crystal, space group, case, theory, remark, result, measured
orthorhombic Fe5 Pd1(061) surface, Cmmm, -, r2SCAN meta-GGA, -, surface formation energy 2.2 J/m^2, -
Cu6MnTaTe8, F-43m, -, r2SCAN meta-GGA, -, formation enthalpy -0.2 eV atom⁻¹, -
cubic Cr4 Cu1 In1 Te8, F-43m, -, r2SCAN meta-GGA, "without scattering by electrons or spins; metallic, and in good metals electrons carry most of the heat; the lattice part leaves out scattering by electrons, so may be too high", "lattice thermal conductivity along the a axis at 300 K from the Boltzmann transport equation with r2SCAN 5.65 W/(m·K); lattice thermal cond. κ_latt ∥ b (T = 300 K, r2SCAN, Boltzmann eq.) 5.65 W/(m·K); c-axis phonon thermal conductivity κ_ph at T = 300 K (Boltzmann transport equation, r²SCAN meta-GGA) 5.65 W/(m·K); isotopically pure average lattice thermal conductivity at 300 K (r2SCAN, BTE) 5.74 W/(m·K); highest principal lattice thermal conductivity (LTC) at 300 K from an r2SCAN phonon BTE calculation 5.65 W/(m·K)", -
hexagonal Ga1 Ni3 Te2, P63/mmc, -, r2SCAN+rVV10, -, D_calc 7.68 g cm⁻³; formation energy ΔE_cp relative to the most competing phases -10 meV atom⁻¹; cohesive energy 4.11 eV atom⁻¹; Fermi-level density of states 0.61 per eV per atom, -
hexagonal delafossite CuScO2, -, -, r2SCAN meta-GGA, -, D_calc 4.59 g cm⁻³; formation energy ΔE_cp relative to the most competing phases 12 meV atom⁻¹; cohesive energy 5.98 eV atom⁻¹, -
beta-Zn2P2O7, -, -, HSE06 hybrid DFT, -, electronic part of the relative permittivity (ε_el) 2.92; lowest optical phonon frequency at Γ 63 1/cm; highest zone-centre vibrational frequency including the LO shift 1237 1/cm, -
Ba4BiInO8, Cmmm, (111) surface, r2SCAN meta-GGA, -, surface formation energy 0.9 J/m^2, -
AuBi3, R-3m, (10-14) surface, r2SCAN+rVV10, -, work function 4.3 eV, -
hexagonal Bi2 Fe1 Zr6, P-62m, -, r2SCAN meta-GGA, -, formation enthalpy -0.3 eV atom⁻¹, -
cubic Ga1 Mg3 N1, Pm-3m, -, r2SCAN meta-GGA, -, "phonon MFP at 50% of cumulative κ_L at 300 K from the Boltzmann transport equation with r2SCAN 12.4 nm; four-phonon contribution to the total scattering rate of heat-carrying phonons at 300 K (BTE, r2SCAN) 13.4 %", -
Ag3InGa2Se6, I-4, (105) surface, r2SCAN+rVV10, -, surface formation energy 0.5 J/m^2, -
cubic Co1 Ni7(111) surface, Fm-3m, -, r2SCAN meta-GGA, -, surface formation energy 2.1 J/m^2, -
tetragonal O4 Sn1 Ti1(110) surface, P-421m, -, r2SCAN meta-GGA, -, surface formation energy 0.9 J/m^2, -
La3GaGe3, Imm2, -, r2SCAN meta-GGA, -, average volume per atom 26 Å3/atom, -
tetragonal Ge1 O4 Th1, I41/a, -, r2SCAN+rVV10, -, formation enthalpy -3.1 eV atom⁻¹, -
sulvanite-type Cu3NbS4, -, -, r2SCAN meta-GGA, -, formation enthalpy -0.7 eV atom⁻¹, -
tetragonal Hf2 Zn1, I4/mmm, -, r2SCAN meta-GGA, -, D_calc 12.02 g cm⁻³; formation energy ΔE_cp relative to the most competing phases -14 meV atom⁻¹; cohesive energy 4.98 eV atom⁻¹; Fermi-level density of states 0.67 per eV per atom, -
orthorhombic Cr1 Hf1 Si1, Pnma, -, r2SCAN meta-GGA, -, largest site-resolved magnetic moment 2.52 μ_B; μ_0M 0.00 T; unsigned degree of spin polarisation at E_F 0.00 %; energy by which FM order is favored over the best competing order -220 meV per magnetic atom, -
pucherite (BiVO4), -, -, r2SCAN meta-GGA, -, formation enthalpy -2.1 eV atom⁻¹, -
cubic Ag3 As1 O4, P-43n, -, "Meep, on r2SCAN with the gap of HSE06", -, wire-grid polarisation extinction ratio for 248 nm light 6.7 dB; optical transmission through the wire-grid polarizer (WGP) at 248 nm 76 %, -
cubic Mn1 Ti1, Pm-3m, -, revTPSS, -, theoretical band gap 0.0 eV, -
ZnTe, F-43m, temperature: 300, Boltzmann equation in r2SCAN+rVV10, -, "mean phonon thermal conductivity κ_ph at 300 K calculated using r2SCAN with van der Waals corrections 20.56 W/(m·K); r2SCAN BTE phonon thermal conductivity κ_ph in the direction of poorest heat conduction at 300 K 20.56 W/(m·K); lattice thermal conductivity anisotropy ratio κ_max/κ_min at 300 K (BTE, r2SCAN) 1.00; ⟨Γ/ω⟩ (phonon BTE, r2SCAN, 300 K) 1.10 %; relative coherence contribution to the lattice thermal conductivity at 300 K (BTE, r2SCAN) 1.00 %", thermal conductivity 18 W/(m K) (300 K)
orthorhombic Ca1 O3 Zn2(310) surface, Cmc21, -, r2SCAN meta-GGA, -, surface formation energy 1.0 J/m^2, -
cubic In3 O6 V1, Ia-3, temperature: 300, r2SCAN+U, without scattering by spins, "largest eigenvalue of κ_lat (r2SCAN+U, phonon BTE, T = 300 K) 1.92 W/(m·K); average κ_L at 300 K without isotope scattering (r2SCAN+U, phonon BTE) 1.93 W/(m·K); r2SCAN+U phonon thermal conductivity in the a direction at 300 K from Boltzmann transport theory 1.92 W/(m·K); b-axis κ_L at 300 K from the phonon BTE with r2SCAN+U 1.92 W/(m·K); c-axis lattice thermal conductivity at 300 K from the Boltzmann transport equation with r2SCAN+U 1.92 W/(m·K)", -
orthorhombic Mg3 Se1 Te2, Cmc21, -, r2SCAN+rVV10, -, rigidity modulus 14 GPa; modulus of elasticity in tension 38 GPa, -
tetragonal Be1 Hg3 S4, I-42m, temperature: 300, DFT (PBEsol), -, "largest principal value of the PBEsol BTE lattice thermal conductivity tensor at 300 K 1.06 W/(m·K); κ_l,avg (300 K, isotopically pure, BTE, PBEsol) 0.99 W/(m·K); τ_4ph⁻¹/τ_tot⁻¹ of heat-carrying modes (300 K, BTE, PBEsol) 34.0 %; phonon mean free path at 50% cumulative lattice thermal conductivity at 300 K (BTE, PBEsol) 42.1 nm; a-axis lattice thermal conductivity at 300 K (BTE, PBEsol) 1.06 W/(m·K); b-axis lattice thermal conductivity κ_lat at 300 K (PBEsol, phonon BTE) 1.06 W/(m·K)", -
orthorhombic Rb2 S5, P212121, -, HSE06 hybrid DFT, -, theoretical band gap 2.7 eV, -
AgHg2AlS4, I-4, -, "AMSET without the carriers' screening of phonons (r2SCAN's bands fitted to HSE06's, with spin-orbit coupling)", -, "POP share of the total electron scattering rate at 600 K (pure crystal) 97 %; thermoelectric power factor (PF) anisotropy ratio, best/worst axis, with electron doping optimised for the best axis (AMSET, T = 600 K) 1.2; AMSET power factor at 600 K and optimal electron doping along the most favourable axis 3.0 μW/(cm K²); electron conductivity σ_n at 600 K (10¹⁹ electrons/cm³, AMSET) 81 S/cm; electron drift mobility μ computed using AMSET at a carrier density of 10¹⁹ cm⁻³ and 600 K 51 cm²/Vs", -
CaCu2O4, I41/a, "wavelength: 670, thickness: 2500, diameter: 30, bias: 5, gap: HSE06, bands: semilocal", "HSE06, without spin-orbit coupling", -, theoretical photodiode band gap 2.27 eV, -
orthorhombic Al2 Ca1 Se4, Cccm, -, r2SCAN+rVV10, -, bulk modulus B_0 40 GPa, -
tetragonal Au2 Pd1 Y1(111) surface, P4/mmm, -, r2SCAN meta-GGA, -, surface formation energy 0.8 J/m^2, -
monoclinic Ga2O3, -, -, "AMSET without the carriers' screening of phonons (r2SCAN's bands fitted to HSE06's, with spin-orbit coupling)", -, "POP share of the total electron scattering rate at 900 K (pure crystal) 98 %; thermoelectric power factor (PF) anisotropy ratio, best/worst axis, with electron doping optimised for the best axis (AMSET, T = 900 K) 1.0; AMSET power factor at 900 K and optimal electron doping along the most favourable axis 2.6 μW/(cm K²); electron conductivity σ_n at 900 K (10¹⁹ electrons/cm³, AMSET) 25 S/cm; electron drift mobility μ computed using AMSET at a carrier density of 10¹⁹ cm⁻³ and 900 K 16 cm²/Vs", -